DFT results

| Compound | Space group | System | Method | Remark | Highest zone-center phonon frequency [cm⁻¹] | measured |
|---|---|---|---|---|---|---|
| As3Sb | Pm | at 2 GPa | PET-OMAD-S+D3(BJ) (machine-learned potential) | without LO-TO splitting | 203 | - |
| barium zirconium titanium oxide (Ba2ZrTiO6) | P4/mmm, #123 | +1% biaxial strain parallel to (100) | DFT-PBEsol | without LO-TO splitting | 662 | - |
| In6P2NAs3 | P31m | - | GFN1-xTB (tight binding) | without LO-TO splitting | 396 | - |
| FeMn2 intermetallic | P-3m1, #164 | - | PET-OMat-S (machine-learned potential) | without LO-TO splitting | 222 | - |
| lutetium gallium aluminum oxide (Lu2GaAlO6) | R3, #146 | - | SevenNet-0+D3(BJ) (machine-learned potential) | without LO-TO splitting | 659 | - |
| MgHg2S2Se | P3m1, #156 | - | SevenNet-0 (machine-learned potential) | without LO-TO splitting | 306 | - |
| B2NP | R3m | -0.75% biaxial strain in the (0001) plane | DFT-PBE | without LO-TO splitting | 977 | - |
| Cd5S2SeTe2 | R3m, #160 | -0.75% uniaxial deformation along [0001] | DFT (r2SCAN) | without LO-TO splitting | 285 | - |
| ordered Al1.5Ga0.5O3 | Cm, #8 | -4.5% biaxial strain parallel to (010) | PET-MAD-S 1.6 (machine-learned potential) | without LO-TO splitting | 903 | - |
| Al3As2Sb | P3m1, #156 | -0.5% biaxial strain parallel to (0001) | DFT (r2SCAN) | without LO-TO splitting | 382 | - |
| Mn3Ni3Sn2 intermetallic | Amm2, #38 | - | SevenNet-l3i5 (machine-learned potential) | without LO-TO splitting | 296 | - |
| cubic indium nitride | - | -1% biaxial strain parallel to (001) | PBE+D3(BJ) | without LO-TO splitting | 462 | InN (F-43m): highest zone-centre phonon 457 cm⁻¹ (film, Raman scattering) |
| W2MoSi6 | C222 | +3% biaxial strain in the (001) plane | PET-OMAD-S (machine-learned potential) | without LO-TO splitting | 416 | - |
| Ti2MnIr intermetallic | P4/mmm, #123 | - | DFT-PBE | without LO-TO splitting | 380 | - |
| ordered Mg2Si0.5Ge0.5 | P4/mmm, #123 | under uniaxial strain of +3% in the [100] direction, other dimensions fixed | PET-MAD-S 1.6+D3(BJ) (machine-learned potential) | without LO-TO splitting | 341 | - |
| ordered KBr0.5I0.5 | P4/mmm, #123 | [100]–[001] shear strain: +4.5% | DFT-PBE | without LO-TO splitting | 132 | - |